LDA run on TlGaPAs [Pmm2, orthorhombic], +2% [001] uniaxial strain, lateral dimensions fixed finished: lowest optical phonon at the zone centre (negative if imaginary) = 52.59 cm⁻¹
PBE run on Mg2Zn2S3Se [P3m1] finished: electron effective mass = 0.19 m_e
PET-OMat-S (machine-learned potential) run on Au [C2/m, monoclinic] finished: volume = 18.0 Å³/atom [experimental value: Au (Fm-3m): volume 16.88 Å³/atom (293 K, diffraction)]
PBEsol run on Pd2In3Al [Cmmm] finished: density of states within about 0.4 eV of the Fermi level = 0.392 states/eV per atom
PBEsol run on Ru3Ir2Co [P-3m1] finished: volume = 13.2 Å³/atom
PBE run on Ni₄SiGe₃ [Pm, monoclinic], at 3 GPa finished: volume = 13.1 Å³/atom
PBEsol+SOC run on Sn2Ge3Si3 [Cm], +0.8% uniaxial strain along [001] finished: calculated band gap = 0.00 eV
r2SCAN run on Sn₂CO₂, sheet, under an in-plane biaxial strain of +1.5% (remark: without LO-TO splitting) finished: highest zone-center phonon = 677 cm-1
PBEsol run on BaFe₂HfO₆ [R3, rhombohedral], -1.2% (0001) biaxial strain finished: volume = 11.9 Å³/atom
PBE run on HfZrTiN₃ [C2/m, monoclinic], -0.5% (001) biaxial strain finished: calculated band gap = 0.00 eV
PBEsol run on W4Mo3 [Fmm2], -1% uniaxial strain along [010] finished: lattice constant a = 3.152 Å, lattice constant b = 4.404 Å, lattice constant c = 31.29 Å, density = 15.65 g/cm³, mean distance to the nearest neighbour = 2.708 Å, shortest distance from W to its first shell of neighbours = 2.708 Å
r2SCAN run on wurtzite HgS [P6₃mc, hexagonal] finished: density = 7.373 g/cm³, lattice constant a = 4.201 Å, lattice constant c = 6.856 Å, mean distance from the Hg site to its 4 nearest neighbours = 2.572 Å [experimental value: HgS (phase not stated): density 7.73 g/cm³]
r2SCAN run on Al3PAs2 [P3m1] finished: lowest optical phonon at the zone centre (negative if imaginary) = 73.21 cm⁻¹, mean electronic relative permittivity = 7.896, long-wavelength refractive index (mean over directions) = 2.810, birefringence (extraordinary less ordinary index) = 0.002
PBEsol+D3(BJ) run on SnSe₂, sheet finished: ionization potential = 6.09 eV
rSCAN run on InGaAlSb₃ [P3m1, trigonal] finished: volume = 31.2 Å³/atom
PBEsol run on Cr₂SeTe [Amm2, orthorhombic], -1.5% (100) biaxial strain finished: magnetic moment = 0.00 μB/atom
PET-MAD-S 1.6+D3(BJ) (machine-learned potential) run on KNaGeF6 [F-43m], -1% biaxial strain in the (001) plane (remark: without LO-TO splitting) finished: highest zone-center phonon = 635 cm-1
PBE+D3(BJ) run on TaNb₃S₄Se₄ [P3m1, trigonal], +1.2% (0001) biaxial strain finished: volume = 20.3 Å³/atom
GFN1-xTB (tight binding) run on Pb₃CdSeTe₃ [Pmmm, orthorhombic], -3.6% [010] uniaxial strain, lateral dimensions fixed (remark: without LO-TO splitting) finished: highest zone-center phonon = 162 cm-1
PBE run on RbNbF₃ [Pm-3m, cubic] finished: density of states within about 0.2 eV of the Fermi level = 1.231 states/eV per atom
PBEsol run on Zr₃Si₃N₈ [R-3m, rhombohedral], +1.5% [11-20] uniaxial strain, lateral dimensions fixed (remark: doubtful) finished: hole mass (harmonic mean over directions) = 0.632 m_e
WC run on B2 TiNi, at 9 GPa finished: calculated band gap = 0.00 eV [experimental value: TiNi (austenite, Pm-3m) at ambient pressure: band gap 0 eV (metallic, no gap)]
r2SCAN run on YLu3Ni4Sb4 [P-43m], at 3 GPa finished: volume = 19.8 Å³/atom
LDA run on beta1-Cu₃Al finished: density of states within about 0.2 eV of the Fermi level = 0.258 states/eV per atom, mean Fermi velocity = 12.02 10⁵ m/s, shear modulus (Hill average) = 40.13 GPa, Young's modulus (Hill average) = 111.3 GPa, elastic constant C11 = 167.6 GPa, elastic constant C12 = 162.6 GPa [experimental value: Cu3Al (bcc, Im-3m): Young's modulus 81.4 GPa (polycrystal, 873 K)]